Computed values

InB2N3 (Fmm2, #42) by r²SCAN+rVV10 -> unit-cell edge length a 6.283 Å, b lattice parameter 8.473 Å, c lattice constant 4.876 Å, density ρ 4.566 g/cm3, mean nearest-neighbor separation 1.558 Å
cubic perovskite CsCdF3 (Pm-3m, #221), under biaxial strain of +2% in the (001) plane by r2SCAN -> conduction-band effective mass 0.42 m0
cubic BaZrO3 (Pm-3m), -2% biaxial strain in the (111) plane by PBE (remark: without LO-TO splitting) -> highest Γ-point phonon frequency 521 1/cm; vs experiment: unstrained BaZrO3 (cubic perovskite, Pm-3m): highest zone-centre phonon 520 cm⁻¹ (ceramic, IR spectroscopy)
RhPtAl2 (P4/mmm, #123), under biaxial strain of -1.5% in the (001) plane by PW91 -> electronic DOS in a window of about ±0.2 eV centered on the Fermi energy 0.521 states/eV per atom, mean Fermi velocity ⟨v_F⟩ 4.742 10⁵ m/s, ΔE vs. the undeformed cell 6.180 meV per atom, half-trace of the in-plane stress tensor (compression negative) -3.655 GPa
LiLu4AlSe8 (F-43m, #216), under biaxial strain of +2.4% in the (110) plane by HSE06@PBE -> calculated min. direct gap 1.324 eV
HfWO5 (I4mm) by PBE -> conduction-band effective mass 0.46 m0
GeZrO3 (I4/m, #87), pressurized to 1.5 GPa by LDA (remark: doubtful) -> direction-averaged hole mass m_h (harmonic mean) 1.738 m0
TaSi5Ge6 (Pmm2) by PET-OMAD-S (machine-learned potential) (remark: without LO-TO splitting) -> highest Γ-point phonon frequency 390 1/cm
Ag4OS (P-43m, #215) by MACE-MPA-0 (machine-learned potential) (remark: without LO-TO splitting) -> highest Γ-point phonon frequency 465 1/cm
Ge2BiSbTe5 (R3m) by HSE06 -> calculated band gap 0.41 eV
CoPd (Cmmm), -2% uniaxial strain along [001] by PBEsol -> unit-cell edge length a 5.283 Å, b lattice parameter 10.61 Å, c lattice constant 3.599 Å, density ρ 10.89 g/cm3, mean nearest-neighbor separation 2.520 Å, shortest Co nearest-neighbour distance 2.495 Å
GeSe2 (Pa-3) by PBEsol (remark: doubtful: it includes the strain energy of another functional's geometry) -> relative total energy (I-42d phase taken as zero) 81.42 meV per atom
Cu2CdTiSe4 (I-42m, #121) by SevenNet-l3i5 (machine-learned potential) (remark: without LO-TO splitting) -> highest Γ-point phonon frequency 305 1/cm
VNiSi (F-43m, #216) by HSEsol -> highest spin magnetic moment among all atomic sites 1.056 μ_B
Hf2TiNiSi4 (Pm, #6), applied [100]–[010] shear of +3.6% by r2SCAN -> electronic DOS in a window of about ±0.2 eV centered on the Fermi energy 0.518 states/eV per atom, ΔE vs. the undeformed cell 5.560 meV per atom, shear component of the stress tensor 3.149 GPa
rhombohedral Sb (R-3m), +2.4% uniaxial strain along [0001] by PBEsol -> ΔE vs. the undeformed cell 2.286 meV per atom, uniaxial stress (tension positive) 0.982 GPa
alpha-AlF3, under biaxial strain of +3% in the (0001) plane by PBE+D3(BJ) -> mean electronic dielectric constant ε_∞ 1.909, long-wavelength index of refraction (isotropic average) 1.382, refractive index difference n_e − n_o -0.004; vs experiment: unstrained AlF3 (R-3c): refractive index 1.38 (average index)
hcp Mn (P63/mmc) by PBE (remark: doubtful: it includes the strain energy of another functional's geometry) -> relative total energy (P4132 phase taken as zero) 3.03 meV per atom
AgAu2N (P4/mmm) by PET-OMat-S (machine-learned potential) -> volume per atom 20.3 A^3/atom
ordered W0.25Mo0.75 (C2/m, #12), -1.5% (010) biaxial strain, out-of-plane dimension fixed by r2SCAN -> electronic DOS in a window of about ±0.2 eV centered on the Fermi energy 0.511 states/eV per atom, ΔE vs. the undeformed cell 15.61 meV per atom, half-trace of the in-plane stress tensor (compression negative) -10.56 GPa
AlBNP (P3m1, #156) by SCAN -> volume per atom 11.4 A^3/atom
Pt (Fm-3m) by PBE -> electronic DOS in a window of about ±0.2 eV centered on the Fermi energy 1.875 states/eV per atom, mean Fermi velocity ⟨v_F⟩ 4.117 10⁵ m/s, arithmetic mean of the Voigt and Reuss shear moduli 53.40 GPa, VRH-averaged elastic modulus E 149.5 GPa, elastic constant C11 307.4 GPa, elastic constant C12 220.9 GPa; vs experiment: shear modulus 64 GPa (fcc), Young's modulus 172 GPa (293 K), C11 348.7 GPa (single crystal, 300 K, inelastic X-ray scattering), C12 245.8 GPa (single crystal, 300 K, inelastic X-ray scattering)
HfW (P4/mmm) by PBEsol -> volume per atom 18.2 A^3/atom
Ba2MnHgS4 (P4/mmm, #123), applied [100]–[001] shear of +3% by revPBE -> calculated band gap 0.00 eV
Bi2Se3, ultrathin sheet by revPBE -> calculated band gap 1.20 eV
Sn3Ta3C4Ge2 (P3m1, #156) by rev-vdW-DF2 -> unit-cell edge length a 3.394 Å, c lattice constant 21.84 Å, density ρ 8.326 g/cm3, mean nearest-neighbor separation 2.213 Å
wurtzite AlN (P63mc) by PBE+D3 -> lowest ω_opt(Γ) (< 0 if imaginary) 238.9 1/cm, mean electronic dielectric constant ε_∞ 4.515, long-wavelength index of refraction (isotropic average) 2.125, refractive index difference n_e − n_o 0.052; vs experiment: electronic permittivity 4.6, refractive index 2.15 (at 413.3 nm)
AlB3As4 (Pmm2, #25) by rev-vdW-DF2 -> direction-averaged hole mass m_h (harmonic mean) 0.469 m0
ordered AlSe0.625S0.375 (Pm, #6), under biaxial strain of +2.4% in the (001) plane by PBE+D3(BJ) -> direction-averaged hole mass m_h (harmonic mean) 0.465 m0, ΔE vs. the undeformed cell 9.578 meV per atom, half-trace of the in-plane stress tensor (compression negative) 2.625 GPa
Rb2FBr (P4/mbm, #127), uniaxially strained by -0.5% along [100] by PBE -> ΔE vs. the undeformed cell 0.067 meV per atom, uniaxial stress (tension positive) -0.121 GPa
Mg2Zn2OF6 (Pmmn, #59) by HSE06@PBE -> calculated min. direct gap 5.959 eV
WN (P6_3mc, #186), under biaxial strain of -3.6% in the (0001) plane by PBE -> volume per atom 11.3 A^3/atom; vs experiment: unstrained WN (P-6m2): volume 10.23 Å³/atom (diffraction)